crystal	symmetry	case	measured	functional	remark	result
Sn₂GaNb₅(100)	C2/c	10.6 Å slab	-	rev-vdW-DF2	-	density of states within about 0.2 eV of the Fermi energy 0.863 states/eV per atom
RhTa(001)	P2/m	18.1 Å slab	-	DFT (PBEsol)	-	density of states within about 0.2 eV of the Fermi energy 0.988 states/eV per atom
VZr₂N₃(010)	Immm	4.5 Å slab	-	DFT-LDA	-	density of states within about 0.2 eV of the Fermi energy 0.656 states/eV per atom; spin polarization near E_F 21.47 %; largest single-site spin moment (m_max) 0.539 Bohr magnetons
AlNi₂Ta	Fm3̄m	-	-	r2SCAN meta-GGA	-	density of states within about 0.2 eV of the Fermi energy 0.551 states/eV per atom; average Fermi velocity 3.737 10⁵ m/s
Co₂Fe₇(0001)	P3̄m1	7.3 Å slab	-	vdW-DF2	-	density of states within about 0.2 eV of the Fermi energy 0.928 states/eV per atom; spin polarization near E_F -64.35 %; largest single-site spin moment (m_max) 2.975 Bohr magnetons
Zr₆N₅(110)	C2/m	9.3 Å slab	-	HISS	-	density of states within about 0.2 eV of the Fermi energy 0.354 states/eV per atom
V₂S	P4/nmm	-	-	DFT-LDA	-	density of states within about 0.2 eV of the Fermi energy 0.735 states/eV per atom
Cu₂HfSc₃	P4/mmm	-	-	r2SCAN meta-GGA	-	density of states within about 0.2 eV of the Fermi energy 0.852 states/eV per atom
MoNb₂Ge₆(001)	C222	13.4 Å slab	-	DFT-LDA	-	density of states within about 0.2 eV of the Fermi energy 0.593 states/eV per atom
InNi₂Np₂	P4/mbm	-	-	HSE06 hybrid DFT	not the ground state	density of states within about 0.2 eV of the Fermi energy 0.605 states/eV per atom; spin polarization near E_F 30.37 %; largest single-site spin moment (m_max) 3.555 Bohr magnetons
WV₉(100)	P2₁/m	14.0 Å slab	-	r2SCAN meta-GGA	-	density of states within about 0.2 eV of the Fermi energy 1.328 states/eV per atom
ordered Hf₀.₈Ti₀.₂N	I4/m	-	-	r2SCAN+D3(BJ)	-	density of states within about 0.2 eV of the Fermi energy 0.356 states/eV per atom
Nb₃CN₂(010)	P2₁	15.6 Å slab	-	r2SCAN meta-GGA	-	density of states within about 0.2 eV of the Fermi energy 0.354 states/eV per atom
Y2Pd6B	R-3m	-	-	r2SCAN+SOC	-	density of states within about 0.2 eV of the Fermi energy 0.391 states/eV per atom
CuAl2-type NiTa₂	I4/mcm	-	-	WC	-	density of states within about 0.2 eV of the Fermi energy 0.987 states/eV per atom
Ga₂Ir₃Fe(101)	P4/mmm	8.5 Å slab	-	r2SCAN meta-GGA	-	density of states within about 0.2 eV of the Fermi energy 0.487 states/eV per atom; spin polarization near E_F -17.58 %; largest single-site spin moment (m_max) 3.360 Bohr magnetons
MgZrAl	P-62m	-	-	HSE06 hybrid DFT	-	density of states within about 0.2 eV of the Fermi energy 0.415 states/eV per atom
Nb₂Ti₂ZrN₅(110)	I4mm	4.4 Å slab	-	HSE06 hybrid DFT	-	density of states within about 0.2 eV of the Fermi energy 0.297 states/eV per atom
IrCr(112̄0)	P6̄m2	4.0 Å slab	-	r2SCAN+SOC	-	density of states within about 0.2 eV of the Fermi energy 1.000 states/eV per atom; largest single-site spin moment (m_max) 3.956 Bohr magnetons; largest single-atom μ_orb (magnitude) 0.129 Bohr magnetons
Pd₅Ir(112̄0)	P6̄m2	4.1 Å slab	-	DFT-LDA	-	density of states within about 0.2 eV of the Fermi energy 1.861 states/eV per atom
CuUPO	P4/nmm	-	ordered moment 2.42 μB (for U, 2 K, neutron powder diffraction)	mBEEF	-	density of states within about 0.2 eV of the Fermi energy 1.162 states/eV per atom; spin polarization near E_F 97.77 %; largest single-site spin moment (m_max) 2.073 Bohr magnetons
Au₂Ti₂C(101̄1)	R3̄m	5.2 Å slab	-	HSE06 hybrid DFT	-	density of states within about 0.2 eV of the Fermi energy 0.303 states/eV per atom
Sc₂GeSe	R3̄m	-	-	BEEF-vdW	-	density of states within about 0.2 eV of the Fermi energy 0.221 states/eV per atom; average Fermi velocity 5.259 10⁵ m/s
nickel monosilicide (NiSi)	-	film with its surfaces parallel to the (001) planes, slab thickness of about 8 Å	-	r2SCAN meta-GGA	-	density of states within about 0.2 eV of the Fermi energy 0.427 states/eV per atom